{"formula": "GeSe3Y4", "sg": "P2/c", "xc": "DFT-r2SCAN", "average volume per atom [Å3/atom]": 24.5}
{"formula": "CoPd7", "sg": "Fm-3m", "xc": "SevenNet-0 (machine-learned potential)", "average volume per atom [Å3/atom]": 15.0}
{"formula": "RuAs4", "sg": "C2221", "xc": "SevenNet-l3i5 (machine-learned potential)", "average volume per atom [Å3/atom]": 19.4}
{"formula": "Ag3Ba2Sn3SrY3", "sg": "Imm2", "case": "under biaxial strain of +2% in the (100) plane", "xc": "DFT-r2SCAN", "average volume per atom [Å3/atom]": 30.1}
{"formula": "FeV15", "sg": "Cmmm", "xc": "DFT-r2SCAN", "average volume per atom [Å3/atom]": 13.0}
{"formula": "AgAl4Cu3O8", "sg": "R-3m", "xc": "DFT-PBEsol", "average volume per atom [Å3/atom]": 10.2}
{"formula": "As6In7N", "sg": "R3m", "case": "under biaxial strain of +0.8% in the (0001) plane", "xc": "MACE-MPA-0 (machine-learned potential)", "average volume per atom [Å3/atom]": 27.9}
{"formula": "AgAu5In4Sb4", "sg": "P-1", "case": "under biaxial strain of +1% in the (100) plane", "xc": "MACE-MPA-0 (machine-learned potential)", "average volume per atom [Å3/atom]": 25.2}
{"formula": "BeCl6GeKNa", "sg": "R3", "case": "under biaxial strain of +1% in the (0001) plane", "xc": "DFT-PBEsol", "average volume per atom [Å3/atom]": 27.3}
{"formula": "Ni4Pt7", "sg": "P-1", "xc": "DFT-PBEsol", "average volume per atom [Å3/atom]": 13.5}
{"formula": "NbSn2", "sg": "Fddd", "case": "under biaxial strain of +0.8% in the (001) plane", "xc": "DFT-r2SCAN", "average volume per atom [Å3/atom]": 22.8, "lab value": "unstrained NbSn2 (Fddd): volume 22.19 Å³/atom (diffraction)"}
{"formula": "Cd3MgS4", "sg": "R3m", "xc": "PET-MAD-S 1.6 (machine-learned potential)", "average volume per atom [Å3/atom]": 24.7}
{"formula": "Ni8TaV", "sg": "Pmmm", "xc": "SG4", "average volume per atom [Å3/atom]": 11.3}
{"formula": "Co3Ge2Nb3Si", "sg": "P-62m", "xc": "DFT-PBEsol", "average volume per atom [Å3/atom]": 13.5}
{"formula": "Ag15Pt", "sg": "P-6m2", "xc": "EAM (force field)", "average volume per atom [Å3/atom]": 16.9}
{"formula": "ScBiS3", "sg": "P-1", "xc": "DFT-r2SCAN", "average volume per atom [Å3/atom]": 25.1}